Computed values

According to DFT-PBEsol, Cr3 Rh4 (I4/mmm, #139) (-3% (001) biaxial strain) has a DOS within ~0.2 eV of EF of 0.951 states/eV per atom, an E(ε) − E(0) of 34.97 meV/atom and an average in-plane normal stress (+ tensile, − compressive) of -15.04 GPa.
According to DFT-HSE06, MnFeCo3Ni3 (Cccm) (+2% biaxial strain in the (001) plane) has a calculated Eg of 0.0 eV.
At the TASK level, Cr2 Si2 Sm1 (I4/mmm, #139) (remark: doubtful) shows a degree of spin polarisation around EF of 77.90 %.
At the TASK level, CH₄N₂S (Pmc2₁, #26) shows a calculated lowest direct bandgap of 4.526 eV.
At the r2SCAN+D4+SOC level, Cl2 F3 I1 Si1 (Cmce, #64) (at p = 0.5 GPa) shows a mean atomic volume of 22 A^3/atom.
According to DFT-HSE06, Hg1 Pb1 Se3 Zn1 (P3m1, #156) has a mean atomic volume of 30 A^3/atom.
According to SevenNet-l3i5 (machine-learned potential), ordered Cd₀.₂Hg₀.₄Zn₀.₄S (R3m, #160) has a formation enthalpy of -0.5 eV/atom.
At the DFT-PBEsol level, S2 Sc3 Si1 (Immm, #71) (-0.5% (001) biaxial strain) shows a DOS within ~0.2 eV of EF of 0.314 states/eV per atom, an E(ε) − E(0) of 0.560 meV/atom and an average in-plane normal stress (+ tensile, − compressive) of -1.010 GPa.
At the MACE-MPA-0 (machine-learned potential) level, Ag1 Cu3 O4 (Pmmm, #47) shows a formation enthalpy of -0.6 eV/atom.
According to PET-OMat-S (machine-learned potential), Co1 Lu1 Pb1 (P6₃/mmc, #194) (remark: without LO-TO splitting) has a highest phonon wavenumber at q = 0 (without LO–TO splitting) of 175 1/cm.
At the DFT-PBEsol level, Cs2 La1 O6 Ru1 (Fm3̄m, #225) shows a lowest optical-branch frequency at the BZ center (negative for an imaginary mode) of 93.61 1/cm.
At the WC level, RbInS2 (R-3m) shows a G_Hill of 24.30 GPa, a Hill-averaged Young's modulus of 62.19 GPa, an elastic modulus C11 of 79.39 GPa, an elastic modulus C12 of 34.36 GPa and an elastic modulus C13 of 27.95 GPa.
At the DFT-PBEsol level, X2-Y₂SiO₅ (C2/c, #15) (+0.5% (010) biaxial strain) shows a calculated lowest direct bandgap of 4.804 eV. In experiments on unstrained Y2SiO5 (C2/c), the optical gap is 6.69 eV (8 K).
At the DFT-r2SCAN level, Mg1 Te7 Zn6 (R3m, #160) (+2.25% (112̄0) biaxial strain, out-of-plane dimension fixed) shows a mean distance to the closest neighbouring atom of 2.695 Å, a minimum distance from Mg to its nearest neighbors of 2.765 Å and a largest Mg–ligand distance in the first coordination shell of 2.865 Å.
At the DFT-PBEsol level, N8 Y5 Zr3 (R3̄m, #166) shows a bulk modulus K of 208 GPa.
At the SCAN level, Ag1 In1 (Pm3̄m, #221) (remark: doubtful: it includes the strain energy of another functional's geometry) shows a formation enthalpy of 0.1 eV/atom.